First-principles data

Neutral Si on the Pb site (SiPb) (site 1 of 2) in Pb₆SiO₈ (space group P6₃mc) (cell size N_atoms = 30) was studied in DFT-PBEsol, where its computed largest Eg near the Fermi energy equals 1.350 eV and its computed gap between the highest occupied and lowest unoccupied levels equals 1.350 eV. Within DFT-PBE, Cr at the Mo position (CrMo) in ordered W₀.₅Mo₀.₅SSe (space group P6̄m2) (substituted fraction x = 1/4) (remark: doubtful) is found to have a computed largest Eg near the Fermi energy of 0.259 eV and a computed gap between the highest occupied and lowest unoccupied levels of 0.259 eV. Experiment gives W0.5Mo0.5SSe (alloy, P63/mmc) an optical gap of 1.74 eV (nanostructure, UV-Vis absorbance). Within PBEsol+D3, N at the O position (NO) (site 3 of 3) in ordered Mg₀.₄Zn₀.₆O (space group Imm2) (with 10% nitrogen) (remark: doubtful) is found to have a computed largest Eg near the Fermi energy of 1.141 eV. In the lab, Mg0.4Zn0.6O (alloy, wurtzite, P63mc) shows an optical gap of 4.35 eV (film, 298 K, approximate, excitonic absorption edge, barrier layers, optical transmittance). I at the S position (IS) in molybdenite (molybdenum disulfide) (space group P6₃/mmc) (with 6.25% iodine) was studied in DFT (LDA), where its computed largest Eg near the Fermi energy equals 0.323 eV and its computed gap between the highest occupied and lowest unoccupied levels equals 0.000 eV. Within revTPSS, ordered Ga₀.₅Al₀.₅Sb (space group Pm) is found to have a computed largest Eg near the Fermi energy of 0.615 eV and a computed gap between the highest occupied and lowest unoccupied levels of 0.615 eV. Within DFT (LDA), GeSi5N8 (space group I-4) is found to have a computed largest Eg near the Fermi energy of 3.574 eV and a computed gap between the highest occupied and lowest unoccupied levels of 3.574 eV. P substituting for Se (site 1 of 3) in Cd4ZnSe5 (space group I-4m2) (4% P) was studied in WC, where its computed largest Eg near the Fermi energy equals 0.623 eV and its computed gap between the highest occupied and lowest unoccupied levels equals 0.000 eV. Nb at the W position (NbW) in tetragonal tungsten trioxide (space group P4/ncc) (substituted fraction x = 1/8) was studied in DFT-r2SCAN, where its computed largest Eg near the Fermi energy equals 0.742 eV and its computed gap between the highest occupied and lowest unoccupied levels equals 0.000 eV. As measured, undoped WO3 (P21/c) has a band gap of 2.7 eV. Within WC, Sn at the Ga position (SnGa) (site 4 of 4) in ordered Ga₀.₅Al₀.₅P₀.₃₇₅As₀.₆₂₅ (space group Pm) (substituted fraction x = 1/8) (remark: doubtful) is found to have a computed largest Eg near the Fermi energy of 0.593 eV. The neutral Zn vacancy (VZn) in ordered LiZnAs₀.₇₅P₀.₂₅ (space group P4̄3m) (cell size N_atoms = 24) was studied in DFT (LDA), where its computed largest Eg near the Fermi energy equals 0.839 eV and its computed gap between the highest occupied and lowest unoccupied levels equals 0.000 eV. Within HSEsol, ordered GaP₀.₂₅As₀.₇₅ (space group R3m) (biaxial ε∥ = -0.5% in (0001) ∥ {111}_cubic) is found to have a computed largest Eg near the Fermi energy of 1.265 eV and a computed gap between the highest occupied and lowest unoccupied levels of 1.265 eV. When GaP0.25As0.75 (alloy, F-43m) is measured, the band gap is 1.72 eV (film, photoluminescence). Neutral Si on the Sn site (SiSn) in ordered Sn₀.₅Si₀.₅SSe (space group C2) (30-atom supercell at +3% (001) epitaxial strain, {110} in tetragonal indexing) was studied in DFT-PBE, where its computed largest Eg near the Fermi energy equals 1.651 eV and its computed gap between the highest occupied and lowest unoccupied levels equals 1.651 eV. Within PBE0, Pb at the Ga position (PbGa) (site 2 of 2) in Lu₃GaO₆ (space group R3̄) (substituted fraction x = 1/4) (remark: doubtful) is found to have a computed largest Eg near the Fermi energy of 2.343 eV. LuSi₂NbO₈ (space group I4̄m2) was studied in revPBE, where its computed largest Eg near the Fermi energy equals 2.913 eV and its computed gap between the highest occupied and lowest unoccupied levels equals 2.913 eV. Hf at the Si position (HfSi) (site 1 of 3) in ordered Sn₀.₅GeSi₁.₅N₄ (space group Pm) (substituted fraction x = 1/6) was studied in PBE0@PBE, where its computed largest Eg near the Fermi energy equals 4.422 eV and its computed gap between the highest occupied and lowest unoccupied levels equals 4.422 eV. Within DFT-PBEsol, a neutral Nb-on-Li antisite (site 1 of 2) in Li2TaNbO6 (space group R3) (40-atom cell) is found to have a computed largest Eg near the Fermi energy of 2.562 eV and a computed gap between the highest occupied and lowest unoccupied levels of 0.428 eV. ordered Ge₀.₅Si₀.₅O₂ (space group Cmmm) was studied in DFT-r2SCAN, where its computed largest Eg near the Fermi energy equals 3.693 eV and its computed gap between the highest occupied and lowest unoccupied levels equals 3.693 eV. C at the N position (CN) (site 1 of 4) in GeSi₂N₄ (space group P2₁/m) (with 6.25% carbon) was studied in DFT-PBE, where its computed largest Eg near the Fermi energy equals 1.682 eV. ordered GaTe₀.₂₅Se₀.₇₅ (space group P3m1) was studied in PBE0@PBE, where its computed largest Eg near the Fermi energy equals 1.915 eV and its computed gap between the highest occupied and lowest unoccupied levels equals 1.915 eV. Within vdW-DF-cx, a neutral Br vacancy in K3Cl2Br (space group P-3m1) (36-atom cell) is found to have a computed largest Eg near the Fermi energy of 3.882 eV and a computed gap between the highest occupied and lowest unoccupied levels of 0.042 eV. Within r²SCAN+rVV10, As at the Ge position (AsGe) (site 1 of 5) in ordered Si₀.₅Ge₀.₅ (space group Imm2) (with 20% arsenic) is found to have a computed largest Eg near the Fermi energy of 0.370 eV and a computed gap between the highest occupied and lowest unoccupied levels of 0.000 eV. Experimentally, Si0.5Ge0.5 (alloy, amorphous) has an optical gap of 1.43 eV (film, hydrogenated a-Si,Ge:H, about 50 at.% Ge, magnetron sputtered, Tauc plot). Within HSE06@PBE, C at the N position (CN) (site 2 of 2) in beta-silicon nitride (space group P6₃/m) (substituted fraction x = 1/16) is found to have a computed largest Eg near the Fermi energy of 2.495 eV, a computed gap between the highest occupied and lowest unoccupied levels of 1.679 eV, a total spin moment ms of the cell of 1 μ_B and a largest local spin magnetic moment μ_spin of 0.227 μ_B. Experiment gives undoped Si3N4 (amorphous) a band gap of 5.0 eV (stoichiometric). Within DFT-HSE06, a sheet of GeSe2 is found to have a computed largest Eg near the Fermi energy of 1.548 eV and a computed gap between the highest occupied and lowest unoccupied levels of 1.548 eV. Within DFT-r2SCAN, Sn at the In position (SnIn) in InAl₂N₃ (space group P3m1) (with 25% tin) is found to have a computed largest Eg near the Fermi energy of 1.547 eV and a computed gap between the highest occupied and lowest unoccupied levels of 0.000 eV.